At the DFT (r2SCAN) level, a (100)-oriented surface of orthorhombic yttrium orthochromite (8.4 Å film) (remark: not the ground state) shows an EA of 3.45 eV.
According to PBE+D3(BJ), a (110)-oriented surface of CsRbSnBr6 in #216 (11.8 Å film) has an EA of 4.87 eV.
According to WC, a (100)-oriented surface of rutile-type silicon dioxide (10.5 Å film) has an EA of 3.84 eV. Measurements on SiO2 (phase not stated) find an electron affinity of 0.9 eV.
At the MS2 level, the (010) surface of In2GaAlAs4 in Cm (8.4 Å film) shows an EA of 3.90 eV.
According to DFT-PBEsol, a (10-10)-oriented surface of ordered CuGa0.5Al0.5O2 in #164 (10.1 Å film) has an EA of 4.07 eV.
At the DFT-PBEsol level, a neutral Zr-on-Hf antisite in a sheet of HfZrS2Te2 (36-atom cell) (remark: doubtful) shows an EA of 4.60 eV.
At the PBEsol+D3(BJ) level, a (010)-oriented surface of beta-NaFeO2-type LISe (8.4 Å film) shows an EA of 4.13 eV.
According to LAK, the (101) surface of Bi2O2Se in I4/mmm (11.2 Å film) has an EA of 2.84 eV.
According to hybrid DFT (HSE06), a 2D form of BiSbTe3 in #12 (1 layer) has an EA of 4.15 eV.
According to DFT-PBEsol, a (10-10)-oriented surface of InAlO3 in #194 (11.3 Å film) has an EA of 4.32 eV.
At the DFT-PBE level, a (110)-oriented surface of NaCl-type cadmium(II) selenide (4.0 Å film) shows an EA of 4.19 eV. Experiment gives CdSe (hexagonal, P63mc) an electron affinity of 4.95 eV.
According to DFT-PBE, the (110) surface of zinc-blende AlP in F-43m (9.7 Å film) has an EA of 4.73 eV.
At the DFT (r2SCAN) level, the (100) surface of Sc2GaN3 in Cmc21 (5.4 Å film) shows an EA of 1.91 eV.
At the r²SCAN+rVV10 level, a 2D form of LiSbO2 in #99 (1 layer) (remark: doubtful) shows an EA of 2.66 eV.
At the RPBE level, a 2D form of 1T-tin(IV) selenide (3 layers) shows an EA of 5.11 eV. When SnSe2 (P-3m1) is measured, the electron affinity is 5.18 eV (n-type).
According to vdW-DF-C09, the (001) surface of orthorhombic-I HfO2 in Pbca (5.0 Å film) has an EA of 4.13 eV. When HfO2 (phase not stated) is measured, the electron affinity is 2.7 eV.
At the PBEsol+D3(BJ) level, a (11-20)-oriented surface of ordered Al0.75In0.25As0.25Sb0.75 in #160 (8.7 Å film) shows an EA of 4.20 eV.
According to rev-vdW-DF2, a 2D form of SnSb2Te4 in #166 (1 layer) has an EA of 4.44 eV.
According to DFT (LDA), a 2D form of WPBr in #160 (1 layer) (remark: doubtful) has an EA of 5.78 eV.
At the DFT-PBE level, the (11-20) surface of MgSiN2 in P3m1 (4.7 Å film) shows an EA of 3.62 eV.
At the RPBE level, a (100)-oriented surface of monoclinic gallia (6.1 Å film) shows an EA of 4.78 eV. As measured, the (100) surface of Ga2O3 (C2/m) has an electron affinity of 4 eV (single crystal, (100) face, photoemission spectroscopy).
At the HSEsol level, a 2D form of antimony(III) selenide in #62 (2 layers) shows an EA of 4.21 eV. Experimentally, Sb2Se3 (Pnma) has an electron affinity of 4.15 eV.
According to PBE+D3(BJ), a 2D form of SnPtSe4 in #12 (1 layer) has an EA of 4.62 eV.
According to DFT (LDA), a 2D form of aluminium nitride has an EA of 2.64 eV.
At the hybrid DFT (HSE06) level, a 2D form of BiSbSTe2 in #160 (1 layer) (remark: doubtful: the step to a band edge, which was taken from another method's bands, may not hold here) shows an EA of 4.73 eV.
According to DFT (LDA), a (010)-oriented surface of Li3AlGa2S3Se3 in #8 (16.5 Å film) has an EA of 4.58 eV.
According to DFT-PBEsol, the (100) surface of GeSi2C2Sn in I-4m2 (3.5 Å film) has an EA of 3.62 eV.
According to DFT-PBE, the (010) surface of Mg2Zn2STe3 in Cm (4.3 Å film) has an EA of 2.80 eV.
According to PBE+D3, a (0001)-oriented surface of InGaO3 in #148 (18.8 Å film) has an EA of 4.60 eV.
According to DFT-PBEsol, a (11-20)-oriented surface of In2GaP3 in #156 (6.1 Å film) has an EA of 4.78 eV.
At the hybrid DFT (HSE06) level, a (11-20)-oriented surface of MgCd2O3 in #156 (8.7 Å film) shows an EA of 4.25 eV.
According to HSE06@PBE, a (0001)-oriented surface of phenacite-type germanium(IV) nitride (4.6 Å film) has an EA of 5.38 eV.